Computed values

Sb$_2$Se$_2$Te (space group R3m, #160), under uniaxial strain of +2.4% in the [1$\bar{1}$00] direction | r²SCAN+D3(BJ) | volume 29.1 Å³/atom; vs lab value: unstrained Sb2Se2Te (R3m): volume 28.79 Å³/atom (diffraction)
Sr$_2$NbO$_4$ (space group I4/mmm, #139) | r2SCAN meta-GGA | volume 14.6 Å³/atom
TiCu$_2$Si (space group P4/mmm, #123) | GGA-PBEsol | volume 12.8 Å³/atom
ScSBr (space group C2/m, #12) | r²SCAN+D3(BJ) | volume 27.9 Å³/atom
BiSI (bismuth sulfoiodide) (space group P2$_1$/m, #11) | r²SCAN+D3(BJ) | volume 34.9 Å³/atom; vs lab value: BiSI (Pnma): volume 29.62 Å³/atom (diffraction)
Nb$_7$Mo (space group P4/mmm, #123) | r2SCAN meta-GGA | volume 17.7 Å³/atom
In$_2$Al$_2$PAs$_3$ (space group R3m, #160) | GFN1-xTB (tight binding) | volume 23.9 Å³/atom
Ge7Si3 (space group R3m), +1.6% biaxial strain in the (11-20) plane | r2SCAN meta-GGA | volume 22.5 Å³/atom